DFT results

We ran DFT (r2SCAN) on Cu₂Al₂SeS₃ [C2] and found that its atomic volume is 19.1 Å3/atom.
We ran hybrid DFT (HSE06) on YPd₂Ga intermetallic [P6₃/mmc] (under 9 GPa pressure) and found that its atomic volume is 17.5 Å3/atom.
Experiment gives Tl3AsSe3 (R3m) at ambient pressure a volume of 28.50 Å³/atom (diffraction). We ran PET-MAD-S 1.6 (machine-learned potential) on thallium arsenic selenide [R3m] (under 1 GPa pressure) and found that its atomic volume is 28.9 Å3/atom.
When K₂HSI [P2₁/m] is calculated with DFT (r2SCAN), the atomic volume is 31.6 Å3/atom.
When IrNi₇ intermetallic [Fm3̄m] is calculated with AM05, the atomic volume is 10.9 Å3/atom.
We ran SOGGA on ScFeCo2C [P4/mmm] and found that its atomic volume is 10.6 Å3/atom.
When NiAl7 [C2/m] is calculated with AM05, the atomic volume is 14.9 Å3/atom.
We ran hybrid DFT (HSE06) on Cs₂KRbSeS [I2₁2₁2₁] and found that its atomic volume is 43.7 Å3/atom.
When ScTaN₂O [Ima2] is calculated with r2SCAN-L, the atomic volume is 11.7 Å3/atom.
When CaIr₂SiGe [I4mm] is calculated with LAK, the atomic volume is 17.6 Å3/atom.
We ran DFT-PBEsol on In₄AlGaP₂As₄ [Cm] (-0.75% (001) biaxial strain) and found that its atomic volume is 25.1 Å3/atom.
When W4Se5STe2 [Cm] is calculated with rVV10, the atomic volume is 22.4 Å3/atom.
When ZrTa₃Si₂Ge₂Te₄ [Fmm2] is calculated with DFT (LDA), the atomic volume is 20.9 Å3/atom.
When beryllium silver vanadium oxide (BeAgVO₄) [I4̄] is calculated with hybrid DFT (HSE06), the atomic volume is 13.1 Å3/atom.
We ran PBEsol0 on KNaO₆At₂ [R3] and found that its atomic volume is 15.6 Å3/atom.
In experiments on AgFeO2 (R-3m), the volume is 12.39 Å³/atom (diffraction). We ran r2SCAN+rVV10 on silver ferrite [I4̄2d] and found that its atomic volume is 13.5 Å3/atom.